When V2SiO4 (space group Imma) is calculated with r2SCAN+U, the site magnetic moment (max.) is 2.17 μB, the saturation magnetization is 0.00 T and the energetic preference for ferromagnetism over the lowest-lying alternative ordering is -268 meV per magnetic atom. When Ir2CoFe3 (space group P-3m1) is calculated with r²SCAN, the site magnetic moment (max.) is 3.29 μB, the saturation magnetization is 2.01 T, the Fermi-level spin polarization magnitude is 64 % and the energetic preference for ferromagnetism over the lowest-lying alternative ordering is 85 meV per magnetic atom. When NiCa4O5 (space group Pmmn) is calculated with r2SCAN+U (remark: the magnetic order is undecided), the site magnetic moment (max.) is 1.70 μB, the saturation magnetization is 0.00 T and the energetic preference for ferromagnetism over the lowest-lying alternative ordering is -4 meV per magnetic atom. When beta-MnO2 (space group P42/mnm) is calculated with r²SCAN, the site magnetic moment (max.) is 2.39 μB, the saturation magnetization is 0.00 T and the energetic preference for ferromagnetism over the lowest-lying alternative ordering is -59 meV per magnetic atom. In experiments on it, the ordered moment is 2.34 μB (rutile, for Mn, neutron scattering). We ran r2SCAN+U on Re2Ni2Cu3O12 (space group Pn-3) (remark: the magnetic order is undecided) and found that its site magnetic moment (max.) is 1.72 μB, its saturation magnetization is 0.41 T and its energetic preference for ferromagnetism over the lowest-lying alternative ordering is 0.0 meV per magnetic atom. When CrTaN2 (space group R3m) is calculated with r²SCAN, the site magnetic moment (max.) is 2.28 μB, the saturation magnetization is 0.00 T, the Fermi-level spin polarization magnitude is 0.00 % and the energetic preference for ferromagnetism over the lowest-lying alternative ordering is -75 meV per magnetic atom. We ran r²SCAN on SnIn2Ti (space group Pmma) and found that its site magnetic moment (max.) is 0.80 μB, its saturation magnetization is 0.00 T, its Fermi-level spin polarization magnitude is 0.00 % and its energetic preference for ferromagnetism over the lowest-lying alternative ordering is -12 meV per magnetic atom. We ran r²SCAN on Gd2IrO5 (space group C2/m) (remark: the magnetic order is undecided) and found that its site magnetic moment (max.) is 6.86 μB, its saturation magnetization is 0.00 T, its Fermi-level spin polarization magnitude is 0.00 % and its energetic preference for ferromagnetism over the lowest-lying alternative ordering is -5 meV per magnetic atom. When CrAlGeSe5 (space group P-1) is calculated with r2SCAN+rVV10 (remark: the magnetic order is undecided), the site magnetic moment (max.) is 2.96 μB, the saturation magnetization is 0.00 T and the energetic preference for ferromagnetism over the lowest-lying alternative ordering is 0.0 meV per magnetic atom. When PtCoSi (space group Pnma) is calculated with r²SCAN, the site magnetic moment (max.) is 0.77 μB, the saturation magnetization is 0.22 T, the Fermi-level spin polarization magnitude is 44 % and the energetic preference for ferromagnetism over the lowest-lying alternative ordering is 9 meV per magnetic atom. We ran r2SCAN+U on MoCr2O6 (space group Pbcn) (remark: the magnetic order is undecided) and found that its site magnetic moment (max.) is 2.29 μB, its saturation magnetization is 0.00 T and its energetic preference for ferromagnetism over the lowest-lying alternative ordering is -2 meV per magnetic atom. When Mo2O5 (space group C2/m) is calculated with r2SCAN+U, the site magnetic moment (max.) is 1.51 μB, the saturation magnetization is 0.00 T and the energetic preference for ferromagnetism over the lowest-lying alternative ordering is -22 meV per magnetic atom.